First-principles data

[r2SCAN+D3(BJ)] HgO (mercury monoxide) (space group C2/c), Au_Hg center, site fraction 1/18: length of lattice vector a = 6.273 angstrom, b lattice parameter = 3.505 angstrom, unit cell dimension c = 6.493 angstrom, average nearest-neighbor distance at the 2-coordinate dopant site = 2.011 angstrom, atomic volume change ΔΩ/Ω0 = -2.185 %
[r²SCAN] Mg3Zr2 (space group R-3m), Nb substituting for Zr, 1 in 14: length of lattice vector a = 3.212 angstrom, unit cell dimension c = 38.73 angstrom, average nearest-neighbor distance at the 12-coordinate dopant site = 3.146 angstrom, atomic volume change ΔΩ/Ω0 = -1.071 %
[PBEsol] A15 Nb3Pt: length of lattice vector a = 5.132 angstrom; vs lab value: a = 5.153 Å
[PBEsol] Ti4VN4 (space group I4/m), Mo substituting for V, 1 in 4: length of lattice vector a = 6.546 angstrom, unit cell dimension c = 4.216 angstrom, average nearest-neighbor distance at the 4-coordinate dopant site = 2.108 angstrom, atomic volume change ΔΩ/Ω0 = 0.552 %
[r²SCAN] BaSrCl4 (space group R-3m): length of lattice vector a = 5.075 angstrom, unit cell dimension c = 24.77 angstrom
[r²SCAN] Ca2LaFeO6 (space group R-3), Mn_Fe center, site fraction 1/4 (remark: not the ground state): length of lattice vector a = 5.833 angstrom, unit cell dimension c = 13.46 angstrom, average nearest-neighbor distance at the 6-coordinate dopant site = 1.885 angstrom, atomic volume change ΔΩ/Ω0 = 0.312 %
[r²SCAN] IrNi3Si2 (space group Pmc2_1): length of lattice vector a = 3.640 angstrom, b lattice parameter = 6.915 angstrom, unit cell dimension c = 5.511 angstrom
[r2SCAN+rVV10] Mo3VS4Se4 (space group Imm2): length of lattice vector a = 3.243 angstrom, b lattice parameter = 25.18 angstrom, unit cell dimension c = 5.613 angstrom
[r²SCAN] In4NP3 (space group Pmm2): length of lattice vector a = 4.007 angstrom, b lattice parameter = 8.098 angstrom, unit cell dimension c = 5.626 angstrom
[r²SCAN] MoRu4Al3 (space group I4/mmm), Cu_Ru center, site fraction 1/16: length of lattice vector a = 4.263 angstrom, unit cell dimension c = 12.01 angstrom, average nearest-neighbor distance at the 8-coordinate dopant site = 2.636 angstrom, atomic volume change ΔΩ/Ω0 = -0.088 %
[r²SCAN] AuSnSb (space group R3), Pt_Au center (site 1 of 3), site fraction 1/12: length of lattice vector a = 6.839 angstrom, unit cell dimension c = 16.87 angstrom, average nearest-neighbor distance at the 7-coordinate dopant site = 2.760 angstrom, atomic volume change ΔΩ/Ω0 = -0.648 %
[HSE06] LaCrS3 (space group Pnma): length of lattice vector a = 7.850 angstrom, b lattice parameter = 3.815 angstrom, unit cell dimension c = 13.17 angstrom, density = 4.836 g cm⁻³, avg. NN distance rNN = 2.517 angstrom, minimum nearest-neighbour distance = 2.380 angstrom; vs lab value: a = 7.87, b = 3.85, c = 13.34 Å (on the paper's own axes); LaCrS3 (monoclinic, P21/c): density = 4.22 g/cm³ (single crystal, X-ray density)
[PBEsol] CoAg3Al4 (space group C222): length of lattice vector a = 5.734 angstrom, b lattice parameter = 7.819 angstrom, unit cell dimension c = 5.327 angstrom, density = 6.821 g cm⁻³, avg. NN distance rNN = 2.627 angstrom, average nearest-neighbor distance around Al (CN = 12) = 2.778 angstrom
[PBEsol] La3NbO7 (space group Cmcm): length of lattice vector a = 11.10 angstrom, b lattice parameter = 7.489 angstrom, unit cell dimension c = 7.740 angstrom; vs lab value: a = 11.167, b = 7.629, c = 7.753 Å (diffraction, on the paper's own axes)
[r²SCAN] TiTa4NbC6 (space group Pmm2): length of lattice vector a = 3.143 angstrom, b lattice parameter = 4.450 angstrom, unit cell dimension c = 9.424 angstrom
[PBEsol] AgInSe2 (AISe) (space group R-3m), Zn_In center, 25% Zn doping: length of lattice vector a = 3.911 angstrom, unit cell dimension c = 19.23 angstrom, average nearest-neighbor distance at the 6-coordinate dopant site = 2.719 angstrom, atomic volume change ΔΩ/Ω0 = -2.095 %